Computed values

compound  symmetry  case  expt.  theory  remark  result
GaAl3O6  Pna2_1  -  GaAl3O6 (alloy, R-3c): band gap = 7.88 eV (film, XPS energy-loss onset)  r²SCAN  -  computed least direct gap 4.78 eV
Nb3SbS6  Cm  -  -  r2SCAN+rVV10  -  magnetic moment 0.00 μB/atom
MgSbO(PO4)  P-1  -  -  r2SCAN+U+rVV10  -  magnetic moment 0.00 μB/atom
CrWO3  R-3  (2-1-16) surface  -  r2SCAN+U  -  surface energy 1.80 J/m2
Ni5Pd2Cu  P4/mmm  -  -  GGA-PBEsol  -  shear modulus 79 GPa; Young's modulus 211 GPa
VTcO4  I41md  -  -  r2SCANh  -  formation energy -2.22 eV/atom
CaCO3  C2/c  -  -  an optimally tuned hybrid (PBE-based)  -  computed excess of the least direct gap over the band gap, by the optimally tuned hybrid 0.11 eV; tuned share of exact exchange at short range 34.6 %; spread of the Wannier function that it's tuned on 1.58 Å²
Nb2FeCo  Fm-3m  -  -  r²SCAN  -  density 8.56 g/cm³; energy above competing phases 90 meV/atom; cohesive energy 5.58 eV/atom; states at Fermi level 0.77 per eV per atom
MnFeSi2 (101)  P2_1  -  -  r²SCAN  -  work function 4.87 eV
La2Ge2VN5  P-42_1m  -  -  r²SCAN  -  computed band gap 1.61 eV
LiMn4Pt3  Pmmm  -  -  r²SCAN  -  formation energy -0.57 eV/atom
Cu7Se4  P-3m1  no spin  -  r2SCAN+rVV10  -  volume 16.6 Å³/atom
LaMg2GaO5  P-1  -  -  r²SCAN  -  formation energy -2.89 eV/atom
Mn13Pd7Si  Imm2  -  -  r²SCAN  the magnetic order is undecided  magnetic moment 0.19 μB/atom
CoIn2  Fddd  -  -  r²SCAN  -  computed band gap 0.00 eV
Mn3TiN3  P4/nmm  -  -  r²SCAN  -  magnetic moment 0.00 μB/atom
Ba2Ru2ZnSb4  P-42_1m  -  -  r²SCAN  -  formation energy -0.55 eV/atom
InTiN2  P3  -  -  r²SCAN  -  formation energy -0.94 eV/atom
SrMn2P2  P-3m1  -  -  r2SCAN+rVV10  -  volume 20.9 Å³/atom
germanium nitride  Imma  -  Ge3N4 (phase not stated): formation enthalpy = -15.7 kcal/mol (298 K)  r²SCAN  -  formation energy -0.02 eV/atom
Mn2GaSi  P-31m  -  -  r²SCAN  -  formation energy -0.21 eV/atom
Ti8N  Fm-3m  -  -  r²SCAN  the magnetic order is undecided  largest atomic moment 0.34 μB; magnetisation 0.00 T; size of the spin polarisation at Fermi level 0.00 %; lead of parallel spins over the best other order 0.0 meV per magnetic atom
NiPd3Cu2  P4/mmm  -  -  GGA-PBEsol  -  shear modulus 55 GPa; Young's modulus 152 GPa
CaTiVCoCu  Imm2  -  -  r²SCAN  -  density 4.94 g/cm³; energy above competing phases 366 meV/atom; cohesive energy 3.85 eV/atom; states at Fermi level 0.86 per eV per atom
KNbTe2  R-3m  -  -  r²SCAN  -  formation energy -0.71 eV/atom
K3OsNb2O9  P4/mmm  -  -  HSE  -  computed least direct gap 2.11 eV
Mo2CoNiPt3  Cm  -  -  r²SCAN  -  volume 14.1 Å³/atom
BeTi2O4  P2_1/c  -  -  r2SCAN+U  -  density 4.03 g/cm³; energy above competing phases 6 meV/atom
copper(II) phosphide  P-3m1  -  -  the learned potential PET-MAD, at its own relaxed structure and not DFT's  -  volume in a learned potential, at its own relaxed structure 14.47 Å³ per atom; formation energy in a learned potential, at its own relaxed structures -0.044 eV per atom; energy above rivals in a learned potential, at its own relaxed structures 69 meV per atom
SrCoN  P4_2/mmc  -  -  r²SCAN  -  largest atomic moment 1.44 μB; magnetisation 0.00 T; size of the spin polarisation at Fermi level 0.00 %; lead of parallel spins over the best other order -303 meV per magnetic atom
Mg5In3N4  P-3m1  no spin  -  r²SCAN  -  computed band gap 0.00 eV
La3Mg6Sb7O28 (10-1)  P-1  -  -  r²SCAN  may be polar  surface energy 1.35 J/m2